{"formula": "2H-gallium arsenide", "case": "+3% (11-20) biaxial strain, out-of-plane dimension fixed", "xc": "PET-OMAD-S+D3(BJ) (machine-learned potential)", "remark": "without LO-TO splitting", "maximum zone-center phonon frequency (no LO-TO splitting) [cm-1]": 250, "lab value": "GaAs (P63mc): highest zone-centre phonon = 267 cm⁻¹ (nanostructure, Raman scattering at room temperature)"}
{"formula": "Ga4PAs2Sb", "sg": "R3m", "xc": "MS0", "ΔHf [eV per atom]": -0.3}
{"formula": "NbAgCo4", "sg": "F-43m", "case": "using the NbAgCu4 cell parameters", "xc": "HSEsol", "remark": "doubtful", "wavenumber of the lowest-lying optical phonon at the Brillouin zone centre (negative if imaginary) [cm-1]": -303.2}
{"formula": "VPdGe", "sg": "P-62m", "xc": "MACE-MPA-0 (machine-learned potential)", "remark": "not the ground state; doubtful: it relaxed to a cell whose proportions differ from the given one's by over 8%", "bulk modulus [GPa]": 150}
{"formula": "GaAl2BP4", "sg": "R3m", "case": "+1.2% equibiaxial strain in (0001)", "xc": "GFN1-xTB (tight binding)", "strain-induced change in total energy [meV per atom]": 2.931, "average in-plane stress (σxx + σyy)/2 (tensile > 0) [GPa]": 1.979}
{"formula": "Ti5Mo", "sg": "Cmmm", "xc": "PET-OMat-S (machine-learned potential)", "average volume per atom [Å3/atom]": 17}
{"formula": "InGeS3", "sg": "P-31m", "xc": "HSE06+D3(BJ)", "average volume per atom [Å3/atom]": 21}
{"formula": "NbSi4C5", "sg": "I-4m2", "xc": "DFT-PBEsol", "ΔHf [eV per atom]": 0.0}